Within DFT (PBEsol), Sn2GeTe3 (P-3m1, trigonal) ((11-20)-plane biaxial strain: -1%) is found to have a strain component in the direction normal to (11-20) of 0.789 %. CoPt2NiSi4 (Pm, monoclinic) was studied in r2SCAN meta-GGA, where its atomic volume equals 13.4 A^3/atom. Pt7Si4 (Imm2, orthorhombic) was studied in DFT (PBEsol), where its atomic volume equals 14.5 A^3/atom. Within optB86b-vdW, TiB12C2 (R-3m, rhombohedral) (remark: doubtful: it includes the strain energy of another functional's geometry) is found to have a heat of formation of -0.06 eV/atom. FeNiO2 (P3m1, trigonal) ((0001)-plane biaxial strain: -3.6%) was studied in DFT (PBE), where its atomic volume equals 9.4 A^3/atom. Within r2SCAN meta-GGA, GaB3N2P2 (Pmm2, orthorhombic) (remark: doubtful: it includes the strain energy of another functional's geometry) is found to have a heat of formation of -0.12 eV/atom. Within PBE+U, SrPbTi2O6 (I-42m, tetragonal) ((110)-plane biaxial strain: +2.25%) is found to have a calculated direct gap E_g,dir of 2.257 eV. BaSrTi2O6 (Cm) (+4.5% biaxial strain in the (001) plane, other dimensions held) was studied in PBE0, where its calculated band gap equals 4.69 eV. As measured, Ba0.5Sr0.5TiO3 (alloy, Pm-3m) has an optical gap of 3.2 eV (film, spin-coated at 8000 rpm on Si, annealed at 850 C, Tauc plot from reflectance). Within DFT (PBEsol), TiW6 (Fmmm, orthorhombic) ((001)-plane biaxial strain: -1.2%) is found to have a lattice parameter a of 3.111 Å, a unit-cell parameter b of 4.420 Å, a lattice constant c of 31.52 Å, a density of 17.64 g/cc, a ⟨d_NN⟩ of 2.703 Å and a shortest W nearest-neighbour distance of 2.703 Å. Within HSE06@PBE, CdZn3O4 (P-43m, cubic) is found to have a calculated direct gap E_g,dir of 1.935 eV. Experiment gives CdZn3O4 (alloy, P63mc) a band gap of 2.46 eV (film, near-band-edge luminescence). GeSi2O6 (C2, monoclinic) (shear strain of +3% between the [010] and [100] directions) was studied in PET-OMat-S (machine-learned potential), where its energy difference ΔE with respect to the unstrained lattice equals 1.159 meV atom⁻¹ and its shear stress equals 0.911 GPa. Sc2Ga2Al3N7 (Cm) (-3.6% biaxial strain in the (001) plane) was studied in PET-OMAD-S+D3(BJ) (machine-learned potential), where its atomic volume equals 8.8 A^3/atom. Within DFT (PBEsol), famatinite Cu3SbS4 (I-42m) (-1% biaxial strain in the (001) plane) is found to have an electronic density of states near the Fermi level (within about 0.2 eV) of 0.242 states/eV per atom, an energy difference ΔE with respect to the unstrained lattice of 1.014 meV atom⁻¹ and a mean in-plane stress (negative in compression) of -0.818 GPa. NaLaZr2O6 (Pmm2) (at 9 GPa) was studied in DFT (PBE) (remark: doubtful), where its hole conductivity effective mass (directional harmonic mean) equals 1.905 mₑ. BiSc2InN4 (P4/mmm, tetragonal) was studied in optB86b-vdW, where its calculated band gap equals 0.00 eV. Within DFT (PBE), GeSi2N4 (P21/m) is found to have an atomic volume of 11.3 A^3/atom. SiGe (Pmm2, orthorhombic) was studied in Tersoff (force field), where its atomic volume equals 21.3 A^3/atom. Within DFT (PBE), Ta2NbN3 (P-6m2, hexagonal) ([1-100] axis strained uniaxially by +0.8%) is found to have a lattice parameter a of 2.971 Å, a lattice constant c of 8.675 Å, a density of 12.51 g/cc, a ⟨d_NN⟩ of 2.234 Å, a shortest N nearest-neighbour distance of 2.231 Å and a maximum distance from N to its first-shell neighbors of 2.249 Å. Within DFT (PBEsol), tetragonal rutile SnO2 (remark: without LO-TO splitting) is found to have a highest phonon wavenumber at q = 0 (without LO–TO splitting) of 737 cm⁻¹. Measurements on it find a highest zone-centre phonon of 782 cm⁻¹ (rutile, single crystal, B2g, Raman active). BeMn2S2Se (P3m1, trigonal) was studied in MACE-MPA-0 (machine-learned potential) (remark: not the ground state), where its bulk modulus B equals 37 GPa. SiO2 (Fd-3m, cubic) ([001] axis strained by +3.6%, remaining dimensions unchanged) was studied in r2SCAN meta-GGA (remark: doubtful), where its hole conductivity effective mass (directional harmonic mean) equals 1.417 mₑ. In2GaAlN4 (Cm, monoclinic) was studied in GFN1-xTB (tight binding), where its atomic volume equals 14.8 A^3/atom. Li2TaNbO6 (C2) (+2% biaxial strain in the (100) plane) was studied in HSE06@PBE, where its calculated band gap equals 5.81 eV. In3Ga2AlSb6 (P3m1, trigonal) (ordered, space group P3m1, 25% unlike pairs) was studied in MACE-MPA-0 (machine-learned potential), where its C44 equals 17.70 GPa, its frequency of the highest optical mode at Γ in the computed cell equals 282.9 cm⁻¹ and its energy per atom referenced to the P3m1-ordered phase with 0% unlike pairs equals -0.871 meV atom⁻¹.